Computed values

compound  space group  system  functional  calculated band gap [eV]  measured
TaCoNiAl  #216  -  hybrid DFT (HSE06)  0.00  -
C16H6Cl2N4  P21/c  at 4 GPa  RS-DDH  2.30  -
SNF  #114  at a pressure of 3 GPa  evGW0@r2SCAN  5.84  -
Sc$_{5}$GaN$_{6}$  #12  biaxial ε$_{∥}$ = +2%, (001) plane  evGW0@PBEsol  1.63  -
Nb$_{5}$Ir$_{4}$Pd  #123  -  optPBE-vdW  0.00  -
CaIrO3-type Al$_{2}$O$_{3}$  -  at a pressure of 6 GPa  DSH  8.33  Al2O3 (sapphire, R-3c) at ambient pressure: band gap 9.0 eV
Bi$_{4}$SeTe$_{5}$  #44  -  hybrid DFT (HSE06)  0.00  -
Mo2S3  P21/m  +1% uniaxial strain along [010]  mBEEF  0.00  -
Zn$_{3}$PbCd$_{6}$S$_{2}$Te$_{8}$  #1  -  PBE0  2.00  -
LaAu4In3  P4/mmm  -  TM  0.00  -
As2S2Se  R-3m  +1.5% biaxial strain in the (0001) plane  HSE06+D3  1.14  unstrained As2S2Se (amorphous): optical gap 1.79 eV (298 K, photon energy where absorption coefficient is about 8 cm-1, optical transmission)
Al2TeO6  P-31m  +3% biaxial strain in the (11-20) plane, other dimensions held  hybrid DFT (HSE06)  3.03  -
CClF$_{3}$  #36  at a pressure of 6 GPa  HSE06+D3  8.77  -
Sc$_{3}$PBi$_{2}$  #164  -  hybrid DFT (HSE06)  0.00  -
InGa$_{3}$P$_{2}$As$_{2}$  #156  -  hybrid DFT (HSE06)  1.37  -
AgSnTlS$_{3}$  #63  biaxial ε$_{∥}$ = +0.8%, (001) plane  hybrid DFT (HSE06)  0.98  -
KMgBiI$_{6}$  #149  at a pressure of 3 GPa  SCAN0  4.16  -
C16H4Cl4N4  P-1  -  HSE06+D3(BJ)  2.28  -
CeV2  P6/mmm  -  hybrid DFT (HSE06)  0.00  -
Rb$_{2}$O$_{8}$IBr  #119  -  hybrid DFT (HSE06)  4.71  -
CaCd$_{2}$P$_{2}$  #164  biaxial ε$_{∥}$ = +1%, (0001) plane  DFT-PBEsol  0.86  unstrained CaCd2P2 (P-3m1): band gap 1.58 eV (powder, photoluminescence)
Cs$_{2}$TaCl$_{4}$I$_{2}$  #139  -  HISS+SOC  0.00  -
Sr$_{4}$In$_{2}$Zn$_{6}$Sn$_{3}$Ge$_{5}$  #42  biaxial ε$_{∥}$ = +1.5%, (001) plane  HISS  0.00  -
C5H5N3O  P-1  -  HSE06+D3  3.78  -